Computed values

1. cubic TaPt3 (Pm-3m): DFT-HSE06 density of states within about 0.2 eV of the Fermi level 0.981 states/eV per atom, mean Fermi velocity 3.005 10⁵ m/s
2. MgY3C (Pm-3m): DFT-PBEsol formation energy -0.23 eV/atom
3. tetragonal Ti2MoAu (P4/mmm): DFT-PBEsol formation energy -0.38 eV/atom
4. Nb5Mo3 (P4/mmm), -2% biaxial strain in the (100) plane: HISS density of states within about 0.2 eV of the Fermi level 0.671 states/eV per atom, energy relative to the unstrained cell 16.89 meV/atom, mean in-plane stress, positive in tension -8.361 GPa
5. tetragonal bismuth antimonate (BiSbO4) (I41/a): PET-MAD-S 1.6 (machine-learned potential) volume 13.6 Å³/atom [experimental value: BiSbO4 (C2/c): volume = 12.86 Å³/atom (293 K, diffraction)]
6. triclinic Cd2Zn4Se4STe (P1): DD-r2SCANH computed band gap 2.55 eV
7. rhombohedral InAl5P6 (R3), constrained to the InGa5P6 lattice: DFT-r2SCAN lowest optical phonon at the zone centre (negative if imaginary) 88.48 cm⁻¹
8. wurtzite BP (P63mc): HSE12s computed band gap 1.65 eV [experimental value: BP (F-43m): band gap = 2.0 eV (298 K)]